Within r2SCAN+rVV10, MoHg2P2S2 (space group P3m1) is found to have an atomic volume of 20.9 Å3/atom. Within DFT (r2SCAN), BaMn(CO$_{3}$)$_{2}$ (space group R-3c) is found to have an atomic volume of 12.9 Å3/atom. CuVF$_{7}$ (space group P2$_{1}$/m) was studied in r2SCAN+U, where its atomic volume equals 14.1 Å3/atom. Within r2SCAN+rVV10, LiCuTiBr$_{6}$ (space group P1) is found to have an atomic volume of 25.0 Å3/atom. RbCo$_{2}$TeO$_{6}$ (space group C2) was studied in r2SCAN+rVV10, where its atomic volume equals 15.2 Å3/atom. Within DFT (r2SCAN), IrGe$_{2}$ (space group Fm-3m) is found to have an atomic volume of 17.3 Å3/atom. Within DFT (r2SCAN), YMn4Th3N8 (space group No. 123) is found to have an atomic volume of 12.8 Å3/atom. Experimentally, Tl2Hg3S4 (C2/c) has a volume of 25.07 Å³/atom (293 K, diffraction). Tl$_{2}$Hg$_{3}$S$_{4}$ (space group C2) was studied in r2SCAN+rVV10, where its atomic volume equals 28.7 Å3/atom. Within r2SCAN+U, MnAuF$_{5}$ (space group Cm) is found to have an atomic volume of 17.7 Å3/atom. Within r2SCAN+rVV10, CaSnN2 (space group No. 166) is found to have an atomic volume of 13.0 Å3/atom. Li$_{3}$UN$_{3}$ (space group P-31m) was studied in DFT (PBE), where its atomic volume equals 11.8 Å3/atom. LaRu$_{3}$SiB (space group P-6m2) was studied in DFT (r2SCAN), where its atomic volume equals 15.1 Å3/atom. Y$_{7}$Au$_{2}$Te$_{2}$ (space group Imm2) was studied in DFT (PBE), where its atomic volume equals 28.3 Å3/atom. Within DFT (r2SCAN), InTaO$_{3}$ (space group Pm-3m) is found to have an atomic volume of 13.2 Å3/atom. Y$_{2}$O$_{2}$(SO$_{4}$) (space group C2/c) was studied in DFT (r2SCAN), where its atomic volume equals 11.8 Å3/atom. Experiment gives FeAs (Pnma) a volume of 13.81 Å³/atom (diffraction). MnP-type FeAs (space group Pnma) was studied in DFT (PBE), where its atomic volume equals 13.5 Å3/atom.